- In₄TeSeS₂ (space group Pm), -0.75% biaxial strain parallel to (001): MACE-MPA-0 (machine-learned potential) (remark: doubtful: it relaxed to a cell whose proportions differ from the given one's by over 8%) mean atomic volume 28.5 Å3/atom
- AlCd₂InO₅ (space group P6₃/mmc): r2SCAN mean atomic volume 13.7 Å3/atom
- Mg3ZnO4 (space group Cmmm), +1% uniaxial strain along [100]: MACE-MPA-0 (machine-learned potential) mean atomic volume 9.8 Å3/atom
- Cu₂WS₂Se₂ (space group Fmm2): PET-OMat-S+D3(BJ) (machine-learned potential) mean atomic volume 21.4 Å3/atom
- Ti₄CN (space group I4̄m2), -2% axial strain in the [100] direction: GFN1-xTB (tight binding) mean atomic volume 12.4 Å3/atom
- IrCo₃Si₄ (space group R3), -2% biaxial strain parallel to (0001): GFN1-xTB (tight binding) mean atomic volume 12.1 Å3/atom
- TiNbCo₄ (space group F4̄3m): MACE-MPA-0 (machine-learned potential) mean atomic volume 12.7 Å3/atom
- Fe₃Co₄Ni₂Ga₃ (space group P3̄m1): PBE mean atomic volume 11.8 Å3/atom
- B2 MgAu (space group Pm3̄m): SCAN mean atomic volume 17.1 Å3/atom [experiment: volume = 17.31 Å³/atom (diffraction)]
- ordered Sn₀.₁Si₀.₄Ge₀.₅ (space group I4̄), +0.5% axial strain in the [001] direction: r2SCAN mean atomic volume 22.6 Å3/atom
- ordered Ge₀.₅Si₀.₅O₂ (space group C2): PBE mean atomic volume 15.9 Å3/atom
- rhombohedral perovskite BiAlO₃, initially R3c: MACE-MPA-0 (machine-learned potential) mean atomic volume 11.6 Å3/atom